formula & symmetry & system & functional & remark & result & experiment \\
\hline
MgBi$_2$O$_6$ & P$\bar{3}$1m & - & r2SCAN & - & computed VBM–CBM gap 0.88 eV & MgBi2O6 (P42/mnm): band gap = 1.8 eV (powder, optical band gap) \\
TlGaSSe & R3m & - & r²SCAN+D3(BJ) & - & CBM effective mass 0.10 m₀ & - \\
Be$_3$CdSe$_4$ & P$\bar{4}$3m & - & r2SCAN & - & calculated density 4.738 g/cm³; mean distance to the closest neighbouring atom 2.321 Å; a-axis lattice constant 5.424 Å; avg. distance from Be to its 4 NNs 2.288 Å; avg. distance from Cd to its 4 NNs 2.556 Å & - \\
Ga$_2$BAs$_3$ & P3m1 & - & PBEsol & without LO-TO splitting & maximum zone-center phonon frequency (no LO-TO splitting) 629 cm⁻¹ & - \\
SiGe & Fmmm & pressure: 3 GPa & r2SCAN & - & softest optical mode frequency at q = 0 (negative if unstable) 114.6 cm⁻¹ & - \\
MnSc2O & R3m & - & r²SCAN+SOC & - & total magnetic moment per atom 0.59 μ_B/atom & - \\
CdI2-type VI2 & P-3m1 & +1.5% uniaxial strain along [1-100] & DD-RSH-CAM & - & total magnetic moment per atom 1.00 μ_B/atom & - \\
Rb$_2$KInBr$_4$ & P2/m & - & MACE-MPA-0 (machine-learned potential) & - & incompressibility 13 GPa & - \\
RhAsSe & P2$_1$3 & - & r²SCAN+rVV10 & doubtful: it includes the strain energy of another functional's geometry & E$_{form}$ -0.68 eV per atom & - \\
Ca2AgGa & P4/mmm & - & optB88-vdW & doubtful & ⟨v$_F$⟩ 5.267 10⁵ m/s & - \\
CoRu$_2$Cu & P4/mmm & - & PBEsol+SOC & - & near-Fermi-level density of states (DOS, window half-width ≈ 0.4 eV) 1.295 states/eV per atom; largest single-site spin moment (m$_{max}$) 0.710 μB; maximum absolute m$_{orb}$ over all atomic sites 0.027 μB & - \\
Nb$_6$IrRh & Pm$\bar{3}$ & - & PBEsol & - & near-Fermi-level density of states (DOS, window half-width ≈ 0.4 eV) 0.834 states/eV per atom; G$_{Hill}$ 100.2 GPa; VRH-averaged elastic modulus E 262.4 GPa; maximum phonon frequency at Γ (simulation cell) 286.2 cm⁻¹; E$_{mix}$ (ref. Nb$_3$Rh and Nb$_3$Ir, both Pm$\bar{3}$n) 0.100 meV atom⁻¹; VRH Poisson's ratio 0.309 & - \\
IrB (iridium monoboride) & P6$_3$/mmc & - & PET-OMat-S (machine-learned potential) & - & softest optical mode frequency at q = 0 (negative if unstable) 145.3 cm⁻¹ & - \\
MgCdSSe & P3m1 & +1% biaxial strain in the (0001) plane & HSE06 & - & computed minimum direct band gap 2.284 eV & - \\
CuMn$_2$InTe$_4$ & I$\bar{4}$2m & - & r2SCAN & - & total magnetic moment per atom 0.00 μ_B/atom & - \\
CsPbO$_6$I & P312 & pressure: 20 GPa & WC & - & computed minimum direct band gap 1.259 eV & - \\
Cs2GeSeTe & P21/m & - & PBEsol & - & E$_{form}$ -0.76 eV per atom & - \\
Ni5Al3 & Cmmm & +2% biaxial strain in the (100) plane, other dimensions held & r²SCAN+rVV10 & - & near-Fermi-level density of states (DOS, window half-width ≈ 0.2 eV) 0.506 states/eV per atom; strain energy 11.24 meV atom⁻¹; average of the two in-plane principal stresses (tension taken as positive) 7.443 GPa & - \\
CsRb$_3$Na$_4$Se$_2$Te$_2$ & I4mm & - & r2SCAN & - & calculated density 3.537 g/cm³; mean distance to the closest neighbouring atom 3.227 Å; a-axis lattice constant 7.148 Å; cell length c 16.43 Å; avg. distance from Rb to its 9 NNs 3.784 Å; avg. distance from Cs to its 9 NNs 3.732 Å & - \\
SrCa$_2$TeSe$_2$ & Cm & - & HSE06 & - & cell volume per atom 29.8 Å3/atom & - \\
NaLi$_2$BrI$_2$ & I4/mmm & pressure: 1 GPa & r²SCAN+D3(BJ) & - & ε$_s$ 12.2 & - \\
GaAl$_3$As$_2$PSb & Cm & - & PBEsol & - & H$_V$ (empirical estimate) 5.761 GPa; polycrystalline longitudinal sound velocity 5.480 km/s; polycrystalline transverse sound velocity 3.094 km/s; Debye characteristic temperature from elastic data 357.2 K & - \\
PdNi$_2$Sn$_4$ & R$\bar{3}$m & pressure: 4 GPa & BLYP & - & near-Fermi-level density of states (DOS, window half-width ≈ 0.2 eV) 0.341 states/eV per atom & - \\
Sn$_2$In$_2$STe$_4$ & P$\bar{3}$m1 & - & LDA & - & cell volume per atom 28.5 Å3/atom & - \\
W2TiSi2C5 & R3m & - & PBEsol & - & E$_{form}$ 0.20 eV per atom & - \\
CaLaAgS$_3$ & P2$_1$/m & - & HSE06 & - & computed VBM–CBM gap 2.13 eV & - \\
Pb$_4$ZnS$_4$Se & R3m & - & PBEsol & - & E$_{form}$ -0.39 eV per atom & - \\
Li$_4$Ag$_3$AuS$_4$ & C2/m & - & PBEsol & - & cell volume per atom 18.5 Å3/atom & - \\
B2 ruthenium monosilicide & - & ε_[111] = -1.2%, uniaxial & PET-OMAD-S (machine-learned potential) & without LO-TO splitting & maximum zone-center phonon frequency (no LO-TO splitting) 270 cm⁻¹ & - \\
YPd$_2$Al & P6$_3$/mmc & pressure: 9 GPa & HSE06 & - & computed VBM–CBM gap 0.00 eV & - \\
Ga$_2$NP & R3m & ε_[1$\bar{1}$00] = -1%, uniaxial & TASK & - & near-Fermi-level density of states (DOS, window half-width ≈ 0.2 eV) 0.043 states/eV per atom & - \\
HfSnTe4 & P3m1 & - & HSE06+D3(BJ) & - & near-Fermi-level density of states (DOS, window half-width ≈ 0.2 eV) 0.178 states/eV per atom; G$_{Hill}$ 18.85 GPa; VRH-averaged elastic modulus E 47.80 GPa; single-crystal elastic constant C11 81.72 GPa; single-crystal elastic constant C12 27.03 GPa; single-crystal elastic constant C13 16.27 GPa & - \\